Within r2SCAN+rVV10, Ti2O3(C4O4) [Cmmm] is found to have a formation enthalpy of -1.79 eV atom⁻¹.
Within DFT-PBE, orthorhombic intermetallic SrNiPbSn [Cmcm, orthorhombic] is found to have a formation enthalpy of -0.39 eV atom⁻¹.
Within DFT-r2SCAN, tetragonal Li$_2$PdH$_3$ (lithium palladium hydride) [I4/mmm, tetragonal] is found to have a formation enthalpy of -0.35 eV atom⁻¹.
Within r2SCAN+rVV10, tetragonal BaTiO3 [P4mm] is found to have a formation enthalpy of -3.49 eV atom⁻¹. As measured, it has a formation enthalpy of -1659.8 kJ/mol, or -3.4405 eV/atom (298 K).
BaSiN2 [Cmce] was studied in DFT-r2SCAN, where its formation enthalpy equals -1.37 eV atom⁻¹.
Na2CaTiO4 [I-42m] was studied in DFT-r2SCAN, where its formation enthalpy equals -2.72 eV atom⁻¹.
monoclinic (HF)$_2$(CO$_2$) [Cm, monoclinic] was studied in r2SCAN+rVV10, where its formation enthalpy equals -1.51 eV atom⁻¹.
Within DFT-r2SCAN, rhombohedral CaPb$_3$S$_4$ (calcium lead sulfide) [R$\bar{3}$m, rhombohedral] is found to have a formation enthalpy of -1.10 eV atom⁻¹.
Within r2SCAN+rVV10, orthorhombic LaPdSi$_3$ (lanthanum palladium silicide) [Cmmm, orthorhombic] is found to have a formation enthalpy of -0.67 eV atom⁻¹.
Within DFT-r2SCAN, tetragonal intermetallic LiMg$_2$Tl$_5$ [P4/mmm, tetragonal] is found to have a formation enthalpy of -0.05 eV atom⁻¹.
half-Heusler HoAuPb was studied in DFT-r2SCAN, where its formation enthalpy equals -0.81 eV atom⁻¹.
hexagonal intermetallic RaAu$_2$ [P6/mmm, hexagonal] was studied in DFT-r2SCAN, where its formation enthalpy equals -0.75 eV atom⁻¹.
Within r2SCAN+rVV10, cubic Y$_3$GeC [Pm$\bar{3}$m, cubic] is found to have a formation enthalpy of -0.68 eV atom⁻¹.
tetragonal TlCuMgTe$_2$ (thallium copper magnesium telluride) [I$\bar{4}$m2, tetragonal] was studied in r2SCAN+rVV10, where its formation enthalpy equals -0.49 eV atom⁻¹.
monoclinic Y$_2$O$_2$(O$_2$) [P2$_1$/c, monoclinic] was studied in r2SCAN+rVV10, where its formation enthalpy equals -3.27 eV atom⁻¹.
Within DFT-r2SCAN, Li2CaGeO4 [I-42m] is found to have a formation enthalpy of -2.45 eV atom⁻¹.
Within DFT-r2SCAN, thallium indium sulfide-III is found to have a formation enthalpy of -0.70 eV atom⁻¹.
NiAs-type titanium monosulphide was studied in DFT-r2SCAN, where its formation enthalpy equals -1.59 eV atom⁻¹. Measurements on it find a formation enthalpy of -269.8 kJ/mol (thermochemical tables of Kubaschewski et al.).
Within rev-vdW-DF2, FeOCl-type zirconium chloronitride is found to have a formation enthalpy of -1.97 eV atom⁻¹.
ThRh3 [Pm-3m] was studied in DFT-PBEsol, where its formation enthalpy equals -0.68 eV atom⁻¹. In experiments on ThRh3 (Pm-3m), the formation enthalpy is -241 kJ/mol (high-temperature direct synthesis calorimetry).
Within DFT-r2SCAN, rhombohedral TiMoC$_2$ (titanium molybdenum carbide) [R3m, rhombohedral] is found to have a formation enthalpy of -0.58 eV atom⁻¹.
Ca(N3)2 [Fddd] was studied in DFT-r2SCAN, where its formation enthalpy equals -0.20 eV atom⁻¹. Measurements on Ca(N3)2 (Fddd) find a formation enthalpy of 3.5 kcal/mol (298 K).
Within DFT-r2SCAN, orthorhombic LaVTcB$_6$ (lanthanum vanadium technetium boride) [Imm2, orthorhombic] is found to have a formation enthalpy of -0.60 eV atom⁻¹.
orthorhombic BaPdAs$_2$ (barium palladium arsenide) [Pmma, orthorhombic] was studied in r2SCAN+rVV10, where its formation enthalpy equals -0.87 eV atom⁻¹.